Q: What does DFT-HSE06 give for Cd<sub>2</sub>Zn<sub>4</sub>S<sub>2</sub>TeSe<sub>3</sub> (Cm) (+2% uniaxial strain parallel to [001])?
A: The volume is 25.0 Å³/atom.

Q: What does PET-OMAD-S (machine-learned potential) give for Hf<sub>9</sub>Ni<sub>11</sub> (I4/m)?
A: The volume is 15.1 Å³/atom.

Task: estimate the DFT-r2SCAN result for MgCd<sub>3</sub>Se<sub>2</sub>Te<sub>2</sub> (Cmmm).
Answer: volume 25.3 Å³/atom

Q: What does SOGGA11 give for Ta<sub>4</sub>Mo<sub>3</sub> (C2/m) ((001)-plane biaxial strain: +0.5%)?
A: The volume is 17.2 Å³/atom.

Q: What does optPBE-vdW give for Hg<sub>2</sub>MgSTe<sub>2</sub> (I-4m2)?
A: The volume is 33.0 Å³/atom.

In experiments on NaErO2 (C2/c), the volume is 13.46 Å³/atom (diffraction).
Q: What does MACE-MPA-0 (machine-learned potential) give for NaErO<sub>2</sub> (I4<sub>1</sub>/amd)?
A: The volume is 13.6 Å³/atom.

Task: estimate the DFT-r2SCAN result for Nb3TiSi2Sn2 (P3m1).
Answer: volume 19.1 Å³/atom

Task: estimate the PET-MAD-S 1.6 (machine-learned potential) result for CuScAlSe<sub>2</sub>Te<sub>2</sub> (C2).
Answer: volume 28.1 Å³/atom

Task: estimate the DFT-r2SCAN result for Al<sub>8</sub>N<sub>4</sub>AsP<sub>3</sub> (Cm) (+0.75% uniaxial strain parallel to [010]).
Answer: volume 14.9 Å³/atom

Experiment gives unstrained BiNbO4 (P-1) a volume of 13.55 Å³/atom (diffraction).
Q: What does DFT-HSE06 give for BiNbO4 (Cmc21) (-1.5% biaxial strain in the (001) plane)?
A: The volume is 13.7 Å³/atom.

Task: estimate the PBEsol+SOC result for Be<sub>8</sub>HfNb<sub>3</sub> (Fmmm).
Answer: volume 11.7 Å³/atom

Q: What does DFT-r2SCAN give for In<sub>3</sub>Al<sub>4</sub>P<sub>4</sub>As<sub>3</sub> (R3m)?
A: The volume is 23.7 Å³/atom.

Task: estimate the PET-OMat-S (machine-learned potential) result for Sc<sub>4</sub>Ag<sub>2</sub>MgAl (R-3m) (+0.75% uniaxial strain parallel to [11-20]).
Answer: volume 20.9 Å³/atom

Q: What does PET-OMAD-S (machine-learned potential) give for InGaPAs (Pmm2) ((001)-plane biaxial strain: -1.6%)?
A: The volume is 23.6 Å³/atom.

Task: estimate the optB86b-vdW result for Sr<sub>6</sub>CTeCl<sub>6</sub> (P4/mmm).
Answer: volume 30.9 Å³/atom

Q: What does DFT-r2SCAN give for Y<sub>3</sub>Ru<sub>2</sub>Al (P4/mmm)?
A: The volume is 21.0 Å³/atom.

Q: What does optPBE-vdW give for Ta2SnTe3S3 (Cm)?
A: The volume is 26.4 Å³/atom.

Experimentally, USn3 (Pm-3m) has a volume of 24.49 Å³/atom (diffraction).
Task: estimate the DFT-PBEsol result for USn<sub>3</sub> (Pm-3m) (remark: not the ground state).
Answer: volume 23.4 Å³/atom

Experiment gives unstrained C24H18N6 (P-1) a volume of 10.20 Å³/atom (298 K, diffraction).
Task: estimate the PET-OMat-S+D3(BJ) (machine-learned potential) result for C<sub>24</sub>H<sub>18</sub>N<sub>6</sub> (P-1) ((010)-plane biaxial strain: +1.2%).
Answer: volume 10.2 Å³/atom

Task: estimate the r2SCAN+D3(BJ) result for C7H5P (Pc).
Answer: volume 11.9 Å³/atom

Task: estimate the DFT-PBEsol result for Fe<sub>3</sub>Ir<sub>3</sub>Co<sub>8</sub> (Cmmm) (-3% uniaxial strain parallel to [010]).
Answer: volume 11.3 Å³/atom

Q: What does DFT-r2SCAN give for La<sub>5</sub>As<sub>4</sub>Bi (I4/mmm) (-1% uniaxial strain parallel to [110])?
A: The volume is 30.9 Å³/atom.

Task: estimate the DFT-PBEsol result for Co<sub>3</sub>Ni<sub>5</sub>Al<sub>4</sub> (P3m1).
Answer: volume 11.2 Å³/atom

In the lab, MgS (Fm-3m) shows a volume of 17.61 Å³/atom (diffraction).
Task: estimate the DFT-r2SCAN result for MgS (P4<sub>2</sub>/mnm).
Answer: volume 23.5 Å³/atom